Simulation summary

Within PBEsol, orthorhombic Fe2 Ni1 Pt2 Rh3 [Pmm2] is found to have an E_form of -0.03 eV atom⁻¹.

CsAs4N3O6 [P6/mmm] (+1.8% shear strain between [1-100] and [11-20]) was studied in CAM-B3LYP, where its computed bandgap energy equals 6.87 eV.

Within PET-OMAD-S (machine-learned potential), orthorhombic C2 N5 Nb7 [Immm] (-1% equibiaxial strain in (010)) is found to have an E_strained − E_unstrained of 4.327 meV/atom and an avg. in-plane stress (+ = tension) of -6.761 GPa.

hexagonal Al1 C2 Cr2 Zr1 [P6₃/mmc] was studied in r2SCAN, where its computed bandgap energy equals 0.00 eV.

orthorhombic Fe2 Sn3 V1 [Cmmm] was studied in PBEsol, where its net spin moment equals 0.71 μ_B/atom.

Within r2SCAN, TaCo4Ti5 [P4/mmm] (remark: doubtful: the cells may be in different spin or electronic states, so their differences needn't come from the stated change) is found to have an electronic DOS in a window of about ±0.2 eV centered on the Fermi energy of 1.082 states/eV per atom.

monoclinic C1 Hf1 Mg1 Nb1 [P2/m] was studied in optB88-vdW, where its electronic DOS in a window of about ±0.2 eV centered on the Fermi energy equals 0.671 states/eV per atom.

As measured, unstrained SnBr2 (Pnma) has a band gap of 3.5 eV (single crystal, 300 K, optical absorption). SnBr2 [Pnma] (-3% uniaxial strain along [001]) was studied in GW (G0W0 from r²SCAN), where its computed minimum vertical band gap equals 3.621 eV.

Within PET-OMat-S (machine-learned potential), orthorhombic Hg5 Se2 Te3 [Immm] is found to have a wavenumber of the lowest-lying optical phonon at the Brillouin zone centre (negative if imaginary) of -73.07 1/cm.

Within r2SCAN, cubic Ba1 K1 O6 Ta2 [Fm3̄m] is found to have an electronic DOS in a window of about ±0.2 eV centered on the Fermi energy of 0.168 states/eV per atom, a Hill shear modulus of 118.1 GPa, a Young's modulus E in the Hill approximation of 296.9 GPa, an elastic constant C11 of 409.2 GPa, an elastic constant C12 of 100.6 GPa and an elastic constant C44 of 98.67 GPa.

Within PBEsol, orthorhombic Fe7 Ti2 [Fmmm] is found to have an average volume per atom of 11.7 Å^3/atom.

Within vdW-DF2, tetragonal Ag1 Cr1 Li1 O4 [I4̄] is found to have a computed bandgap energy of 1.57 eV.